According to PW91, ZrSi3CGe3 in Pmm2 (remark: doubtful: it includes the strain energy of another functional's geometry) has an enthalpy of formation of 0.09 eV/atom.

At the DFT (PBEsol) level, HfRb2Cl6 in Fm-3m (using the Cs2HfCl6 cell parameters) shows a Hill-averaged Poisson ratio of 0.249, a speed of sound (longitudinal, polycrystalline) of 2.340 km s⁻¹, a transverse wave speed c_T in a polycrystalline solid of 1.353 km s⁻¹ and a Debye temperature from elastic constants of 143.8 K.

At the DFT (PBE) level, a 2D sheet of TiS2 shows a valence band maximum below the vacuum level of 5.75 eV.

According to revPBE, WCrN2 in P-6m2 has a N(E) within ~0.4 eV of E_F of 0.718 states/eV per atom and a degree of spin polarisation around E_F of 42.17 %.

According to HSE06@PBE, a sheet of GaS (+0.75% uniaxial strain in its plane, at right angles to a shortest lattice vector) has a valence band maximum below the vacuum level of 6.78 eV.

At the DFT (LDA) level, AlIn2Sb3 in I-4m2 (using the In2GaSb3 cell parameters) shows a mean nearest-neighbor separation of 2.709 Å and an average nearest-neighbor distance at the 4-coordinate Al site of 2.657 Å.

According to PBE+D3(BJ), WMoS2Se2 in P-6m2 (+0.5% biaxial strain in the (0001) plane) has an E(ε) − E(0) of 0.655 meV per atom and a mean in-plane stress σ_∥ (positive = tensile) of 1.278 GPa.

At the DFT (LDA) level, ordered HgS0.5Se0.5 in Cm ((001) biaxial strain, ε = +1.2%) shows a calculated bandgap energy of 0.00 eV.

According to DFT (PBE), CdAg2SiSe4 in Aem2 has a volume of 27.3 Å³ per atom.

At the WC level, body-centered cubic Mo shows a volume of 15.4 Å³ per atom. When Mo (Im-3m) is measured, the volume is 15.57 Å³/atom (diffraction).

According to DFT (r2SCAN), cubic HfO2 in Fm-3m has a lowest optical-branch frequency at the BZ center (negative for an imaginary mode) of 238.3 cm^-1, an average electronic part of the relative permittivity of 4.912, a directionally averaged long-wavelength refractive index of 2.216 and an extraordinary minus ordinary refractive index of 0.000. Experiment gives HfO2 (phase not stated) an electronic permittivity of 4 (from refractive index squared) and a refractive index of 1.95 (infrared).

According to HSEsol, AsBNP in P3m1 has a calculated bandgap energy of 0.00 eV.